When ThBa2O4 [No. 64] is calculated with r2SCAN, the volume per atom is 20.0 Å³ per atom.
When MgVO6H6 [No. 146] is calculated with r²SCAN+U+rVV10, the volume per atom is 7.5 Å³ per atom.
We ran r2SCAN on ReNa5O6 [No. 12] and found that its volume per atom is 11.8 Å³ per atom. In the lab, it shows a volume of 10.83 Å³/atom (diffraction).
We ran r²SCAN+rVV10 on ZnTl2SiSe4 [No. 82] and found that its volume per atom is 26.9 Å³ per atom.
When CdPd [No. 123] is calculated with BEEF-vdW, the volume per atom is 18.0 Å³ per atom. Experimentally, it has a volume of 16.64 Å³/atom (diffraction).
When Ba2YNbO6 [Fm-3m] is calculated with r2SCAN, the volume per atom is 15.1 Å³ per atom. Measurements on it find a volume of 14.99 Å³/atom (diffraction).
When CuCo2Mn3O8 [P-1] is calculated with r2SCAN, the volume per atom is 10.3 Å³ per atom.
When ThAl2CaO6 [No. 51] is calculated with HSE06, the volume per atom is 10.4 Å³ per atom.
We ran PBE on TiCrSi [P4/nmm] and found that its volume per atom is 13.8 Å³ per atom.
When MnF3 [No. 175] is calculated with HSE06, the volume per atom is 15.8 Å³ per atom. In experiments on MnF3 (C2/c), the volume is 12.55 Å³/atom (diffraction).
When Mn3P2 [No. 115] is calculated with r2SCAN, the volume per atom is 18.3 Å³ per atom.
When Sr4Cr3O7 [Immm] is calculated with r2SCAN, the volume per atom is 14.1 Å³ per atom.
When Cr2CuO4 [No. 227] is calculated with PBE, the volume per atom is 10.4 Å³ per atom. Experimentally, Cr2CuO4 (I41/amd) has a volume of 10.13 Å³/atom (295 K, diffraction).
We ran HSEsol on CdCuBS3 [No. 20] and found that its volume per atom is 16.9 Å³ per atom.
When CdBiO2I [No. 107] is calculated with r²SCAN+D4, the volume per atom is 20.5 Å³ per atom.
When Ta2CeSi2N [No. 123] is calculated with PBE, the volume per atom is 16.7 Å³ per atom.
We ran PBE on SnAlGaNi2 [No. 156] and found that its volume per atom is 15.4 Å³ per atom.
We ran r²SCAN+rVV10 on Re3TlSe5 [No. 2] and found that its volume per atom is 23.1 Å³ per atom.
When Cs3Tl3SnBi2 [Pmn21] is calculated with PBE, the volume per atom is 51.0 Å³ per atom.
We ran r²SCAN+D4 on C3N3Cl3 [No. 15] and found that its volume per atom is 17.1 Å³ per atom. Experimentally, C3N3Cl3 (Pmmn) has a volume of 21.63 Å³/atom (diffraction).
We ran PBE on Cs2NaBiO4 [P21/m] and found that its volume per atom is 23.2 Å³ per atom.
We ran r2SCAN on Zr4InGe7 [I-4m2] and found that its volume per atom is 18.7 Å³ per atom.
We ran r²SCAN+rVV10 on Rb2GeS3 [No. 12] and found that its volume per atom is 30.0 Å³ per atom. Experiment gives Rb2GeS3 (C2/m) a volume of 30.40 Å³/atom (296 K, diffraction).
When ordered Cs0.5Li0.5LuSe2 [No. 166] is calculated with r²SCAN+rVV10, the volume per atom is 26.1 Å³ per atom.